tetragonal Ba$_3$Ni$_2$O$_6$(101) (I4/mmm), 11.4 Å film by hybrid DFT (HSE06) (remark: doubtful) -> computed E$_g$ 0.43 eV
FeCoHfSi2 (I-4m2), (100) surface, 7.5 Å film by HISS -> computed E$_g$ 0.00 eV
CaMgAu2 (P4/mmm) by HISS+SOC -> computed E$_g$ 0.00 eV
Bi2O2BrI (P4mm), sheet, 2 layers by rVV10 -> computed E$_g$ 1.32 eV; vs expt.: bulk Bi2O2BrI (alloy, P4/nmm): band gap = 1.81 eV (diffuse-reflectance absorption edge)
Ca2Cr3O8 (C2/m), (110) surface, 15.3 Å film by DFT (r2SCAN) (remark: doubtful: so small a gap may close between the k-points) -> computed E$_g$ 0.05 eV
La2AgIn3 (P3m1) by MGGAC -> computed E$_g$ 0.00 eV
Fe$_3$Co$_4$, thin (001)-oriented layer, about 10 Å thick ({100} on the underlying cubic axes) by HISS -> computed E$_g$ 0.00 eV
Mg2Ir2Si (P4/mbm), (100) surface, 6.1 Å film by hybrid DFT (HSE06) -> computed E$_g$ 0.00 eV
hexagonal Hf$_2$PdP$_2$ (P6$_3$/mmc) by DFT (r2SCAN) -> computed E$_g$ 0.00 eV
monoclinic Pb$_3$SSe$_2$(010) (P2$_1$/m), 8.5 Å film by DFT-PBEsol -> computed E$_g$ 1.08 eV
ScAuIn (P63/mmc) by HISS -> computed E$_g$ 0.00 eV
MnCo$_4$Ni$_4$, thin (100)-oriented layer, about 11 Å thick (on the ordered crystal's own axes), with Pd for the outermost Ni by HSEsol -> computed E$_g$ 0.00 eV
trigonal K$_2$CuCoH$_6$(11$\bar{2}$0) (P$\bar{3}$m1), 8.3 Å film by DFT (r2SCAN) -> computed E$_g$ 0.93 eV
CoPtCu4 (P-3m1) by HSE12s -> computed E$_g$ 0.00 eV
K$_2$NaScF$_6$, thin (100)-oriented layer, about 12 Å thick by DFT-PBEsol -> computed E$_g$ 5.08 eV
tetragonal BaAlGeF(101) (P4/nmm), 3.9 Å film by hybrid DFT (HSE06) -> computed E$_g$ 1.30 eV
monoclinic Mo$_2$AsS$_2$(110) (P2$_1$/m), 11.2 Å film by DFT (r2SCAN) -> computed E$_g$ 0.00 eV
monoclinic AgTl$_2$CrCl$_6$ (C2/m) by HISS -> computed E$_g$ 3.26 eV
trigonal CaScPt$_2$Ga$_2$(11$\bar{2}$0) (P$\bar{3}$m1), 8.7 Å film by HSE12s -> computed E$_g$ 0.00 eV
monoclinic Bi$_3$InS$_6$ (P2$_1$/m) by HSEsol -> computed E$_g$ 1.26 eV
monoclinic Fe$_2$Pd$_6$Ag (C2/m) by HSE12s -> computed E$_g$ 0.00 eV
orthorhombic Ti$_3$Ga(100) (Pmmn), 9.2 Å film by hybrid DFT (HSE06) -> computed E$_g$ 0.00 eV
tetragonal Zr$_5$MnSb$_2$(100) (I4/mcm), 11.0 Å film by hybrid DFT (HSE06) -> computed E$_g$ 0.00 eV
tetragonal MgPd$_5$Ag$_4$(110) (P4/mmm), 4.5 Å film by r2SCAN+SOC -> computed E$_g$ 0.00 eV
tetragonal Hf$_4$TiN$_5$(100) (I4/m), 10.6 Å film by MS1 -> computed E$_g$ 0.00 eV
cubic VMo(110) (Fd$\bar{3}$m), 17.2 Å film by DFT (r2SCAN) -> computed E$_g$ 0.00 eV
orthorhombic MgInBr$_3$(010) (Pnma), 5.9 Å film by r2SCAN+rVV10 -> computed E$_g$ 3.72 eV
monoclinic ScBi$_3$Se$_6$(010) (P2$_1$/m), 6.0 Å film by hybrid DFT (HSE06) -> computed E$_g$ 1.40 eV
orthorhombic iridium monoboride (IrB) (Cmcm) by TASK -> computed E$_g$ 0.00 eV
tetragonal Zr$_2$RuZn (P4/mmm) by HISS -> computed E$_g$ 0.00 eV
trigonal Y$_2$CuAl$_3$(11$\bar{2}$0) (P3m1), 6.6 Å film by HISS -> computed E$_g$ 0.00 eV
trigonal Sr$_2$YS$_3$(10$\bar{1}$0) (P$\bar{3}$m1), 10.5 Å film by HISS -> computed E$_g$ 0.00 eV